Computed values

SevenNet-l3i5 (machine-learned potential) predicts that orthorhombic FeNiB2 in Imma has an atomic volume of 8.1 Å³ per atom. revPBE predicts that trigonal Y2CdSe4 in P3m1 (external pressure of 1.5 GPa) has an atomic volume of 33.7 Å³ per atom. GFN1-xTB (tight binding) gives orthorhombic boron phosphide (BP) in Fmm2 an atomic volume of 16.0 Å³ per atom. Experiment gives BP (F-43m) a volume of 11.77 Å³/atom (diffraction). DFT (PBE) gives monoclinic YAlGa2N4 in Pm an atomic volume of 13.0 Å³ per atom.